{"formula": "monoclinic ordered InI0.5Br0.5", "sg": "C2/m, No. 12", "xc": "DFT-PBEsol", "cell parameter a [Å]": 10.79, "unit cell dimension b [Å]": 5.405, "c [Å]": 11.31, "density [g/cm³]": 4.779, "nearest-neighbor distance averaged over all atoms [Å]": 2.825, "lattice angle β of the conventional cell [degrees]": 113.1}
{"formula": "monoclinic ordered Hf0.5Zr0.5S2", "sg": "P2/m, No. 10", "xc": "rVV10", "mean atomic volume [Å^3/atom]": 23.2}
{"formula": "cubic ScTiRe4 intermetallic", "sg": "F-43m, No. 216", "xc": "hybrid DFT (HSE06)", "average DOS within approximately ±0.2 eV of the Fermi level [states/eV per atom]": 0.696}
{"formula": "tetragonal scandium hafnium zirconium nitride (ScHfZr2N)", "sg": "P4/mmm, No. 123", "xc": "DFT-PBEsol", "frequency of the lowest Γ-point optical mode (negative values denote imaginary frequencies) [1/cm]": 128.4}
{"formula": "trigonal ordered Al0.25In0.75OF", "sg": "P3m1, No. 156", "xc": "DFT (r2SCAN)", "theoretical band-gap energy [eV]": 2.04}
{"formula": "rhombohedral BiAlO3", "sg": "R3c, No. 161", "xc": "DFT (r2SCAN)", "cell parameter a [Å]": 5.373, "c [Å]": 13.36, "density [g/cm³]": 8.473, "nearest-neighbor distance averaged over all atoms [Å]": 1.955, "measured": "a = 5.375, c = 13.391 Å (powder), density = 8.201 g/cm³ (perovskite, from unit-cell volume)"}
{"formula": "tetragonal potassium indium bromide (K3In2Br5)", "sg": "I4/mmm, No. 139", "xc": "r²SCAN+SOC", "harmonic mean of the directional hole effective masses [m_e]": 0.442}
{"formula": "tetragonal ordered In0.6Al0.4P", "sg": "I-4m2, No. 119", "xc": "rev-vdW-DF2", "effective mass of electrons [m_e]": 0.11}
{"formula": "HgSe", "sg": "C2/m", "xc": "rVV10", "average distance from the Hg site to its first coordination shell [Å]": 2.765}
{"formula": "MgZrTeO6", "sg": "P312", "case": "+3% biaxial strain in the (11-20) plane, other dimensions held", "xc": "hybrid DFT (HSE06)", "frequency of the lowest Γ-point optical mode (negative values denote imaginary frequencies) [1/cm]": 79.98}
{"formula": "NaLi3Be2S4", "sg": "Cm", "xc": "DFT (r2SCAN)", "ΔH_f [eV per atom]": -1.32}
{"formula": "monoclinic calcium metaniobate (CaNb2O6)", "sg": "C2/m, No. 12", "case": "(001) in-plane biaxial strain of -1%", "xc": "vdW-DF", "mean atomic volume [Å^3/atom]": 14.4, "measured": "unstrained CaNb2O6 (Pbcn): volume = 12.41 Å³/atom (diffraction)"}